DFT results

With BLYP, we obtain for Ca2Cd3Cu2 in C2/m, no. 12 ((001)-plane biaxial strain: +0.8%) an average DOS within approximately ±0.2 eV of the Fermi level of 0.466 states/eV per atom.
With GGA-PBEsol, we obtain for MgTiZn in P4/nmm, no. 129 (remark: without LO-TO splitting) a highest Γ-point phonon frequency of 267 cm-1.
Experiment gives Ni2P (P-62m) a band gap of 0 eV (metallic, no gap). Calculations on dinickel phosphide in P42/mnm, no. 136 with GGA-PBEsol yield a computed Eg of 0.0 eV.
Calculations on AsS2 in Pa-3, no. 205 with MS0 (remark: doubtful: it includes the strain energy of another functional's geometry) yield a total-energy difference E − E_C2/m of 341.6 meV/atom.
Calculations on CdNi2Al in P4/mmm with r2SCAN meta-GGA yield a cell volume per atom of 13 A^3/atom.
Calculations on Ba2FePbO6 in P4/mmm, no. 123 with HSEsol yield a computed Eg of 0.0 eV.
When ZrRh (Pm-3m) is measured, the volume is 17.24 Å³/atom (diffraction). Calculations on ZrRh in Pm-3m with r2SCAN meta-GGA yield a cell volume per atom of 18 A^3/atom.
With AM05, we obtain for Ca2AgCuS2F2 in P-4m2 an electron effective mass m* of 0.34 m_0.
With HISS, we obtain for GaAl3P2Sb2 in Amm2, no. 38 a computed Eg of 1.4 eV.
Calculations on GaAl2C in P63/mmc, no. 194 with r2SCAN meta-GGA yield a lattice parameter a of 3.051 angstrom, a lattice parameter c of 13.21 angstrom, a calculated density of 4.233 g/cc and a mean nearest-neighbor separation of 2.250 angstrom.
Calculations on MoSnSSe3 in Cm with r²SCAN+rVV10 yield a calculated density of 5.606 g/cc, a mean nearest-neighbor separation of 2.515 angstrom, a lattice parameter a of 13.46 angstrom, a unit-cell edge length b of 3.564 angstrom, a lattice parameter c of 6.730 angstrom and a β (conventional cell) of 117.4 deg.
With GGA-PBEsol, we obtain for NiPd3 in Cmmm (on the lattice of PtPd3) a νH of 0.326, a longitudinal sound velocity vl (polycrystalline) of 4.485 km/s, a polycrystalline shear wave velocity of 2.281 km/s and a Debye temperature from elastic constants of 311.1 K.
With HSE06 hybrid DFT, we obtain for Sn2NbVO8F2 in Cm, no. 8 a computed Eg of 4.9 eV.
With PET-OMat-S (machine-learned potential), we obtain for ZrTiPd2Si4 in Pm, no. 6 ((001)-plane biaxial strain: -0.75%) a cell volume per atom of 16 A^3/atom.
With MACE-MPA-0 (machine-learned potential), we obtain for Sc2Ti2Ni7Pd5 in I-42m a cell volume per atom of 14 A^3/atom.
Calculations on Sr2AsCl in R-3m, no. 166 with HISS yield a cell volume per atom of 31 A^3/atom.